According to r2SCAN meta-GGA, β-LaSc3(BO3)4 in R32 has a volume of 11 Å³ per atom. As measured, LaSc3(BO3)4 (Cc) has a volume of 11.10 Å³/atom (diffraction).
At the r²SCAN+rVV10 level, Cs2KEuCl6 in Fm-3m shows a volume of 35 Å³ per atom.
At the r2SCAN meta-GGA level, SrAg2O4 in I41/a shows a volume of 14 Å³ per atom.
According to r²SCAN+U, Cr₃O₅ in C2/m has a volume of 11 Å³ per atom.